DFT results

Calculations on Ti2Si in I4/mcm, tetragonal with PET-OMat-S (machine-learned potential) yield a structural energy difference relative to the P-62m form of -26.43 meV per atom.
Calculations on Sn2CuIn in P4/mmm with PBEsol yield an incompressibility of 62 GPa.
Calculations on NiLaP in I4_1md, tetragonal with LDA yield a density of states N(E) averaged over approximately EF ± 0.2 eV of 0.493 states/eV per atom.
Calculations on Si2GeS6 in Fdd2, orthorhombic with GAM yield an alloy formation enthalpy from the Fdd2 parent compounds GeS2 and SiS2 of -1.311 meV per atom.
With HLE16, we obtain for sodium cadmium phosphate (NaCdPO4) in I-4, tetragonal (biaxially strained by +1.5% in the (100) plane) an orientationally averaged electronic relative permittivity εr,∞ of 2.146 and a mean long-wavelength refractive index of 1.465.
Calculations on La2Zn3Cd in P-6m2 with rSCAN (remark: doubtful: it includes the strain energy of another functional's geometry) yield an alloy formation enthalpy from the P6/mmm parent compounds LaCd2 and LaZn2 of 21.87 meV per atom.
Calculations on LaGaOS2 in Pbcm with PBEsol yield an orientationally averaged electronic relative permittivity εr,∞ of 7.199 and a mean long-wavelength refractive index of 2.683.
With r²SCAN, we obtain for In6Ir in P4/mmm, tetragonal (at 2 gigapascals) a cell length a of 4.555 Å, a c lattice constant of 7.865 Å, a density ρ of 8.964 g cm⁻³, a nearest-neighbor distance averaged over all atoms of 2.883 Å, a shortest bond length from In to its first coordination sphere of 2.748 Å and a longest In bond length in the first coordination shell of 3.306 Å.
Calculations on NbTaAgLiO6 in R3, rhombohedral with DSH yield a computed bandgap of 4.77 eV.
Calculations on In2Ba3As3P in C2, monoclinic (at 3 gigapascals) with HISS yield a computed bandgap of 1.79 eV.
With HSE06, we obtain for PdMn3B2 in Fmm2 a density of states N(E) averaged over approximately EF ± 0.2 eV of 0.228 states/eV per atom, a near-EF spin polarization of 12.09 % and a max. atomic spin moment ms of 3.868 Bohr magnetons.
Calculations on molybdenum diarsenide (MoAs2) in C2/m, monoclinic (uniaxially strained by +4.5% along [001], zero transverse strain) with PBEsol yield a density of states N(E) averaged over approximately EF ± 0.2 eV of 0.337 states/eV per atom, a strain energy Es of 27.04 meV per atom and a uniaxial stress (+ tensile, − compressive) of 11.15 GPa.
Calculations on chalcostibite copper antimony disulfide in Pnma, orthorhombic (+2.4% biaxial (100) strain at constant perpendicular cell length) with r²SCAN yield a computed smallest valence-to-conduction band gap at the same k-point of 0.710 eV. In experiments on unstrained CuSbS2 (Pnma), the smallest direct gap is 1.6 eV (300 K, optical absorption).
Calculations on Al3NP2 in P3m1, trigonal (at 20 gigapascals) with B3PW91 yield a computed bandgap of 1.19 eV.
Calculations on GaAlCo8La2 in Immm, orthorhombic with r²SCAN yield a mean nearest-neighbour (NN) distance of gallium for a coordination number of 8 of 2.671 Å.
Calculations on Zr2HfSe3Te3 in P3m1, trigonal (at 3 gigapascals) with r²SCAN+D3(BJ) yield an average volume per atom of 25.8 Å³/atom.
With PET-OMat-S+D3(BJ) (machine-learned potential), we obtain for Ga7NP3As3 in R3m, rhombohedral (remark: without LO-TO splitting) a highest Γ-point phonon frequency of 569 cm^-1.
Calculations on SrAu2MgGe in Imm2 with HSE06 yield a density of states N(E) averaged over approximately EF ± 0.2 eV of 0.398 states/eV per atom.
With HSE06, we obtain for Al9Nb2Ti in Fmmm, orthorhombic a heat of formation of -0.49 eV/atom.
Calculations on CdZnBa4 in Cmmm, orthorhombic with PET-OMat-S (machine-learned potential) yield an incompressibility of 14 GPa.
Calculations on rhombohedral aluminum carbide in R-3m, rhombohedral (biaxially strained by -2% in the (10-10) plane) with PET-OMAD-S (machine-learned potential) yield a strain energy Es of 9.737 meV per atom and a mean in-plane stress σ∥ (positive = tensile) of -6.985 GPa.
Calculations on Al2Ga2BP5 in R3m, rhombohedral (biaxially strained by +1.5% in the (10-10) plane) with r²SCAN yield a c lattice constant of 46.95 Å, a density ρ of 3.122 g cm⁻³, a nearest-neighbor distance averaged over all atoms of 2.251 Å, a shortest bond length from P to its first coordination sphere of 1.989 Å, a longest P bond length in the first coordination shell of 2.387 Å and an εzz (z normal to the (10-10) plane) of -0.893 %.
With HSE06, we obtain for Nb8WTa in P-1, triclinic an average volume per atom of 17.6 Å³/atom.
With PET-OMat-S (machine-learned potential), we obtain for barium aluminate (BaAl2O4) in C2, monoclinic (uniaxial strain ε = -2.4% along [001]) an average volume per atom of 15.3 Å³/atom. In experiments on unstrained BaAl2O4 (P6322), the volume is 14.82 Å³/atom (diffraction).